## CsRb2RhO4 (space group I-4m2), -3% uniaxial strain along [001]
HSE06 results
lattice constant a: 6.634 Å
lattice constant c: 7.536 Å
density: 4.713 g/cm³
mean distance to the nearest neighbour: 2.268 Å
shortest distance from O to its first shell of neighbours: 1.838 Å
longest distance from O to its first shell of neighbours: 1.838 Å

## tetragonal CrAl4 (space group I4/m), ferromagnetic (001) sheets with alternating magnetization
r2SCAN results
net magnetic moment: 0.00 μB/atom

## C4H12F4O2Se2Sn2 (space group P-1), at 0.5 GPa
PBEsol+D3(BJ) results
remark: doubtful
mean electron effective mass: 2.15 m_e

## tetragonal Mn2AuCuN (space group P4/mmm)
r2SCAN results
volume: 12.9 Å³/atom

## triclinic Zr3S2Te2Se2 (space group P1), 67% unlike-species pairs, P1 ordering
LDA results
remark: doubtful: the gap is so narrow that the bands may be crossed or inverted
calculated band gap: 0.02 eV

## monoclinic C28H16N2 (space group C2/c)
r²SCAN+D3(BJ) results
volume: 9.9 Å³/atom
experiment: volume = 10.38 Å³/atom (190 K, diffraction)

## orthorhombic Pb2ZnHgTe4 (space group Cmmm)
PBEsol results
volume: 30.5 Å³/atom

## NaAg3HfS4 (space group P-43m)
DD-r²SCANH results
calculated smallest direct gap: 3.502 eV

## monoclinic TiWPt2Si2 (space group P21/m)
r2SCAN results
volume: 14.7 Å³/atom

## monoclinic Mg4NiPtS8 (space group C2/m), +0.8% uniaxial strain parallel to [100]
r2SCAN results
energy relative to the unstrained cell: 0.272 meV/atom
uniaxial stress, positive in tension: 0.622 GPa

## orthorhombic BaNb2O6 (space group Pmma), +1.2% biaxial strain parallel to (001)
r2SCAN results
volume: 14.3 Å³/atom
experiment: unstrained BaNb2O6 (P21/c): volume = 13.86 Å³/atom (diffraction)

## monoclinic Ni6Ga2Zn (space group C2/m)
r2SCAN results
formation energy: -0.17 eV/atom

## tetragonal Ba3PbS4 (space group P4/mmm)
WC results
mean electron effective mass: 0.25 m_e

## monoclinic C2H12B2N2 (space group P21/c)
rVV10 results
volume: 7.2 Å³/atom
experiment: volume = 7.55 Å³/atom (100 K, diffraction)

## orthorhombic VTiSi4 (space group F222), +3% biaxial strain parallel to (001)
vdW-DF2 results
density of states within about 0.2 eV of the Fermi level: 0.362 states/eV per atom

## orthorhombic Mo2AsP (space group Pmm2)
r2SCAN results
density of states within about 0.4 eV of the Fermi level: 0.423 states/eV per atom

## Ge2H8NO2P (space group P21/c)
HSE06+D3 results
volume: 12.4 Å³/atom

## cubic Sc2Ti2O7 (space group Fd-3m)
PBEsol results
formation energy: -3.30 eV/atom

## tetragonal La2PtAuGa4Al8 (space group I4/mmm)
r²SCAN+rVV10 results
volume: 19.0 Å³/atom

## monoclinic PbZrO3 (space group P21/m)
PET-MAD-S 1.6+D3(BJ) (machine-learned potential) results
volume: 13.7 Å³/atom
experiment: PbZrO3 (Pbam): volume = 14.27 Å³/atom (100 K, diffraction)

## tetragonal In2BiSb (space group P-4m2)
PBEsol+D3 results
volume: 35.1 Å³/atom

## chalcopyrite MgGeAs2, P = 1 GPa
PBEsol results
hole mass (harmonic mean over directions): 0.144 m_e

## tetragonal VCrNi12In2 (space group I4/mmm)
PBEsol results
density of states within about 0.4 eV of the Fermi level: 0.850 states/eV per atom
spin polarisation near the Fermi level: 22.03 %
largest spin moment on one atom: 1.259 μB

## Ge2Si5C (space group P3m1)
PBEsol results
density of states within about 0.2 eV of the Fermi level: 0.125 states/eV per atom